According to r2SCAN meta-GGA, Fe₁₂Th (space group Cmmm, orthorhombic) has a cell volume per atom of 14.0 Å³ per atom.

According to r²SCAN+rVV10, CsPdF5 (space group Immm) (no spin) has a cell volume per atom of 18.2 Å³ per atom.

According to r2SCAN meta-GGA, Li₅O₁₃Tc₃ (space group P2₁, monoclinic) has a ΔH_f of -1.78 eV per atom.

According to r2SCAN meta-GGA, CsF₆TiV (space group Imma, orthorhombic) has a ΔH_f of -3.38 eV per atom.

According to DFT (PBE), TmMgIn (space group P-62m) has a cell volume per atom of 24.9 Å³ per atom.

According to r2SCAN meta-GGA, Al₆GdSc (space group Fm-3m, cubic) has a bulk modulus B of 86 GPa.

At the r²SCAN+U, with Eu³⁺ and U = 5 eV level, europium orthotantalate (EuTaO₄) (space group I4₁/a, tetragonal) (U: 5, valence: 3) shows an uppermost filled 4f level position calculated with r2SCAN + Hubbard U of -3.4 eV and a r2SCAN+U energy of the lowest unoccupied 4f state of 2.3 eV.

At the DFT (PBE) level, HfLu₂O₄S (space group R-3m, rhombohedral) shows a cell volume per atom of 13.9 Å³ per atom.

According to HSE06 hybrid DFT, CrF₆PdRb (space group F-43m, cubic) has a calculated minimum direct energy gap of 4.12 eV and a calculated density of 4.29 g cm⁻³.

At the r2SCAN meta-GGA level, CCdTi₂ (space group P6₃/mmc, hexagonal) shows a bulk modulus B of 124 GPa.

According to r²SCAN+rVV10, under hydrostatic pressure, Si16Sb8As30Te9 (space group P-3) has a bulk modulus under hydrostatic pressure of 22 GPa.

According to r²SCAN+rVV10, Bi₂Se₂Te (space group P3m1, trigonal) has a cell volume per atom of 31.8 Å³ per atom. In experiments on Bi2Se2Te (R-3m), the volume is 29.43 Å³/atom (diffraction).

According to HSEsol, Cl₄Cu₂Pd (space group P-1, triclinic) (no spin) has a cell volume per atom of 22.3 Å³ per atom.

According to r²SCAN+rVV10, I₆TeTl₂ (space group P2₁/c, monoclinic) has a calculated density of 5.97 g cm⁻³, an energy relative to the most stable decomposition products of -32 meV per atom and an atomisation energy per atom of 2.20 eV per atom.

According to r2SCAN meta-GGA, IrLiO₃ (space group C2/m, monoclinic) has a magnetization M of 0.00 μB per atom.

At the r²SCAN+D4 level, IrTeBr (space group F-43m) shows a cell volume per atom of 27.2 Å³ per atom.